First-principles data

Task: estimate the vdW-DF3-opt2 result for zabuyelite (CLi2O3).
Answer: V/N 9.7 Å3/atom
In experiments on CLi2O3 (C2/c), the volume is 9.74 Å³/atom (diffraction).

Q: What does PBE+D3 give for AsClHg3S4 in P63mc?
A: The V/N is 24.1 Å3/atom.

Q: What does PBE give for orthorhombic GaLaO3 in Pnma?
A: The V/N is 12.2 Å3/atom.
In the lab, it shows a volume of 11.78 Å³/atom (diffraction).

Q: What does PBEsol give for chiolite Al3F14Na5?
A: The V/N is 11.7 Å3/atom.
As measured, Al3F14Na5 (P4/mnc) has a volume of 11.63 Å³/atom (diffraction).

Q: What does r²SCAN give for 1T-PtS2?
A: The V/N is 20.4 Å3/atom.
In the lab, it shows a volume of 18.26 Å³/atom (diffraction).

Q: What does PBEsol give for B3Ba6S12Sb in P21/c?
A: The V/N is 24.6 Å3/atom.
Experiment gives B3Ba6S12Sb (P21/c) a volume of 25.59 Å³/atom (293 K, diffraction).

Q: What does rVV10 give for CuLaOS in P4/nmm?
A: The V/N is 17.4 Å3/atom.
In experiments on it, the volume is 17.00 Å³/atom (diffraction).

Q: What does r2SCAN+rVV10 give for pseudobrookite-type MgO5Ti2?
A: The V/N is 11.3 Å3/atom.
Experiment gives MgO5Ti2 (Cmcm) a volume of 11.37 Å³/atom (diffraction).

Q: What does r²SCAN give for trigonal Te?
A: The V/N is 36.2 Å3/atom.
Experimentally, it has a volume of 33.99 Å³/atom (diffraction).

Task: estimate the BEEF-vdW result for C14 Al2Hf in P63/mmc.
Answer: V/N 17.3 Å3/atom

Task: estimate the optB88-vdW result for BrCsI2Pb in Pnma.
Answer: V/N 45.0 Å3/atom
Experiment gives BrCsI2Pb (P21/m) a volume of 48.16 Å³/atom (295 K, diffraction).

Task: estimate the HSEsol result for TiB in Pnma.
Answer: V/N 10.3 Å3/atom
In experiments on it, the volume is 10.67 Å³/atom (diffraction).

Q: What does vdW-DF-cx give for BaV6O11 in P63/mmc?
A: The V/N is 10.3 Å3/atom.

Q: What does SCAN give for bromargyrite (AgBr)?
A: The V/N is 24.0 Å3/atom.
Experimentally, it has a volume of 24.07 Å³/atom (diffraction).

Task: estimate the r²SCAN result for InNaO6Te2 in Pbca.
Answer: V/N 15.1 Å3/atom
Experiment gives it a volume of 14.96 Å³/atom (298 K, diffraction).

Task: estimate the optB86b-vdW result for CsCl-type TmAu in Pm-3m.
Answer: V/N 21.8 Å3/atom
In the lab, it shows a volume of 21.73 Å³/atom (diffraction).

Q: What does B3LYP give for Ru2SiV in Fm-3m?
A: The V/N is 13.2 Å3/atom.

Q: What does vdW-DF2 give for A15 Zr3Au in Pm-3n?
A: The V/N is 22.5 Å3/atom.
Measurements on it find a volume of 20.64 Å³/atom (diffraction).

Q: What does r2SCAN+D4 give for BiS2Tl in R-3m?
A: The V/N is 27.1 Å3/atom.
Experimentally, it has a volume of 26.59 Å³/atom (295 K, diffraction).

Task: estimate the LAK result for Ag2Gd in I4/mmm.
Answer: V/N 23.7 Å3/atom
Measurements on it find a volume of 21.84 Å³/atom (diffraction).

Q: What does optB86b-vdW give for CuLaOSe in P4/nmm?
A: The V/N is 17.8 Å3/atom.
When it is measured, the volume is 18.19 Å³/atom (diffraction).

Task: estimate the LAK result for Bi2CaMg2 in P-3m1.
Answer: V/N 31.2 Å3/atom
When it is measured, the volume is 29.76 Å³/atom (diffraction).

Task: estimate the optB88-vdW result for monoclinic O3W in P21/c.
Answer: V/N 13.2 Å3/atom
Experimentally, it has a volume of 13.24 Å³/atom (diffraction).

Q: What does vdW-DF-cx give for spodumene (AlLiO6Si2)?
A: The V/N is 9.8 Å3/atom.
Experiment gives it a volume of 9.76 Å³/atom (298 K, diffraction).

Task: estimate the optB86b-vdW result for O4Os in C2/c.
Answer: V/N 15.9 Å3/atom
In the lab, O4Os (C2) shows a volume of 16.43 Å³/atom (diffraction).

Q: What does r²SCAN give for dolerophanite (Cu2O5S)?
A: The V/N is 11.9 Å3/atom.
As measured, Cu2O5S (C2/m) has a volume of 11.94 Å³/atom (diffraction).

Q: What does PBE0 give for Ag2KS4Sb in I-42m?
A: The V/N is 26.1 Å3/atom.
When it is measured, the volume is 25.01 Å³/atom (diffraction).

Q: What does B3LYP give for AuI3Rb in C2/m (remark: it relaxed far from the starting structure)?
A: The V/N is 50.5 Å3/atom.
Measurements on it find a volume of 40.85 Å³/atom (295 K, diffraction).

Task: estimate the vdW-DF3-opt2 result for B3KO9Zn4 in P2/c.
Answer: V/N 12.6 Å3/atom
Experimentally, it has a volume of 12.70 Å³/atom (diffraction).

Q: What does r2SCAN+D3 give for 6H-B Ba3NiO9Sb2?
A: The V/N is 13.8 Å3/atom.
Experiment gives Ba3NiO9Sb2 (P63mc) a volume of 14.15 Å³/atom (diffraction).

Q: What does r²SCAN give for InN?
A: The V/N is 15.6 Å3/atom.
Experiment gives it a volume of 15.39 Å³/atom (diffraction).

Task: estimate the AM05 result for β-Na2S2 in P63/mmc.
Answer: V/N 22.4 Å3/atom
Measurements on Na2S2 (R-3m) find a volume of 26.23 Å³/atom (diffraction).